Computed values

* SnGe3Te4 [Pm]: GGA-PBE (remark: doubtful: the gap is so narrow that the bands may be crossed or inverted) computed minimum direct band gap 0.432 eV
* MoSe2 (molybdenum(IV) selenide), ultrathin sheet, +2% biaxial strain in its plane: GLLB-SC computed minimum direct band gap 1.893 eV
* InGa3Al2N6 [Cm], +2% biaxial strain in the (001) plane: B3LYP+D3(BJ) computed minimum direct band gap 3.203 eV
* WMo2S6 [Cm], -1.5% biaxial strain in the (001) plane: PBE0@PBE computed minimum direct band gap 2.532 eV
* Pb2ZrSnO6 [P4mm]: PBE0@PBE computed minimum direct band gap 4.401 eV
* InTe (indium(II) telluride) [P6_3/mmc]: PBE+D3(BJ) computed minimum direct band gap 0.317 eV [expt.: InTe (P63/mmc): band gap 1.8 eV (film, 2 layers, scanning tunnelling spectroscopy)]
* Pb2Hg3S5 [I-4m2], -3% biaxial strain in the (001) plane, other dimensions held: GGA-PBE computed minimum direct band gap 0.599 eV
* ordered Si0.5Ge0.5 [P-3m1]: HSE03 computed minimum direct band gap 1.118 eV
* Sr2BiTaO6 [Pmm2]: rVV10 computed minimum direct band gap 2.240 eV
* aphthitalite (K1.5Na0.5SO4): LAK computed minimum direct band gap 6.522 eV
* Mg2CdO3 [C2/m], -0.75% biaxial strain in the (100) plane: GGA-PBEsol computed minimum direct band gap 2.313 eV
* PbCdS2 [R-3m]: HSE06 computed minimum direct band gap 1.771 eV
* LiSbO2 [P4mm]: HSE06@PBE (remark: doubtful: the step to a band edge, which was taken from another method's bands, may not hold here) computed minimum direct band gap 1.762 eV
* ordered In0.5Al0.5N [P3m1]: GW (G0W0@LDA) computed minimum direct band gap 1.905 eV [expt.: In0.5Al0.5N (alloy, wurtzite, P63mc): optical gap 2.56 eV (film, sputtered on sapphire, degenerate n-type 10^20-10^21 cm-3, Burstein-Moss shifted)]
* B20 RuGe [P2_13]: HSE06 (remark: doubtful: the step to a band edge, which was taken from another method's bands, may not hold here) computed minimum direct band gap 0.686 eV [expt.: band gap 0.15 eV (B20 cubic, ceramic, electrical resistivity)]
* Cd2ZnTe3 [Imm2]: PBE0 computed minimum direct band gap 2.358 eV